First-principles data

- Nb3Co8 in #12: SevenNet-0 (machine-learned potential) average volume per atom 12.3 Å³/atom
- vacancy-ordered double perovskite rubidium hexaiodoplatinate, Se_I, 1 of 24 replaced: PBEsol (remark: doubtful: the moment doesn't fit the electron count, so bands are partly filled on this k-mesh) calculated energy gap between occupied and unoccupied states 0.000 eV
- TaNbC2 in P-3m1, (10-10) surface, 16.2 Å film: LDA (remark: doubtful: it includes the strain energy of another functional's geometry) surface formation energy 2.37 J m-2
- MoSTe, sheet: HSE06 calculated E_g 1.50 eV
- CoNi2Al3 in #164, Cu_Co, 1 of 6 replaced: PBEsol DOS near E_F (about ±0.4 eV) 0.525 states/eV per atom
- CdHgBe2S4 (11-20) surface in #156, 5.6-Å-thick slab: PBEsol average nearest-neighbor distance 2.198 Å, distance between the top and bottom atomic planes of the slab 4.499 Å, separation of the closest pair of atoms 2.011 Å
- TiTaSi4 in #22: PBE DOS near E_F (about ±0.4 eV) 0.269 states/eV per atom
- SnPbSi2Ge4 in #6: HSE06 (remark: doubtful: the step to a band edge, which was taken from another method's bands, may not hold here) calculated E_g 0.00 eV
- Mg3ZnSi4O12 in #5: PBE (remark: doubtful: it includes the strain energy of another functional's geometry) ΔH_f -2.65 eV/atom
- HfTi5Cr2N8 in #139: vdW-DF2 (remark: not the ground state; doubtful: it includes the strain energy of another functional's geometry) ΔE_mix vs. P4/mmm Ti3CrN4 and P4/mmm Hf3CrN4 9.020 meV/atom
- SnGeSe2 (110) surface in #36, 8.3-Å-thick slab: PBE ionization potential (IP) 4.58 eV
- InGaP2 (100) surface in #31, 6.1-Å-thick slab: PBE calculated E_g^dir 1.523 eV [experiment: bulk InGaP2 (alloy, F-43m): band gap = 1.9 eV (295 K)]
- MgCd2Zn3Se6 in #157: LDA calculated E_g 0.99 eV
- cupric oxide (101) surface in #131, 10.1-Å-thick slab: PBEsol surface formation energy 0.77 J m-2
- Hg3Zn3Se3Te2S in #157, Al_Zn, 1 of 9 replaced: PBE substitutional energy 0.27 eV
- BeZnO2 (110) surface in #122, 6.0-Å-thick slab: LDA electron affinity (EA) 3.94 eV
- CdCoF4 (010) surface in #65, 6.9-Å-thick slab: RPBE electron affinity (EA) 4.94 eV
- InAl2P2As in #156, Te_As, 1 of 9 replaced: MACE-MPA-0 (machine-learned potential) substitutional energy 0.23 eV
- monoclinic sodium hydroxide (010) surface in #11, 15.2-Å-thick slab: PBEsol surface formation energy 0.40 J m-2
- Ge3Si7 in #160: HSE03 calculated maximum bandgap in the neighbourhood of the Fermi energy 0.783 eV, calculated energy gap between occupied and unoccupied states 0.783 eV [experiment: Si0.70Ge0.30 (alloy, amorphous): optical gap = 1.5 eV (film, hydrogenated (a-Si1-xGex:H))]
- WMoS4 in #187, Bi_W, 1 of 4 replaced: PBEsol (remark: doubtful: it includes the strain energy of another functional's geometry) substitutional energy 6.69 eV
- TiGeSi (010) surface in #43, 10.8-Å-thick slab: PBEsol work function φ 3.99 eV
- W3S5Se in Cm, sheet, 2 layers: HSE06 (remark: doubtful) electron affinity (EA) 3.41 eV
- La3Pb7 (100) surface in #65, 9.5-Å-thick slab: PBE+D3(BJ) (remark: doubtful: it includes the strain energy of another functional's geometry) surface formation energy 0.92 J m-2
- ScGa3N4 in #221: PET-OMAD-S (machine-learned potential) ΔH_f -0.59 eV/atom
- Mg2Sc in #194, Ag_Mg, 1 of 16 replaced: r²SCAN unit cell dimension a 3.224 Å, unit cell dimension c 15.51 Å, avg. dopant–NN distance (12 neighbors) 3.170 Å, volume change per atom -1.735 %
- VTaNbC3 in #2: r²SCAN DOS near E_F (about ±0.4 eV) 0.406 states/eV per atom
- indium oxide (100) surface in #12, 17.4-Å-thick slab: PW91 ionization potential (IP) 6.40 eV [experiment: In2O3 (Ia-3): ionisation energy = 8.15 eV]
- Ge3Si2C in Imm2, (100) surface, 3.6 Å film: LDA surface formation energy 1.00 J m-2
- HfSnSSe3 in #156, As_S, 1 of 4 replaced: r2SCAN+rVV10 (remark: doubtful: the moment doesn't fit the electron count, so bands are partly filled on this k-mesh) total magnetic moment per cell 0.889 Bohr magnetons, maximum local spin moment 0.166 Bohr magnetons
- gallium antimonide in #119, Sn_Ga, 12.5% Sn doping: PBE DOS near E_F (about ±0.4 eV) 0.432 states/eV per atom
- MoCoSi in F-43m, Pb substituting for Mo, 1 in 8: PBEsol total magnetic moment per cell 0.033 Bohr magnetons, maximum local spin moment 0.004 Bohr magnetons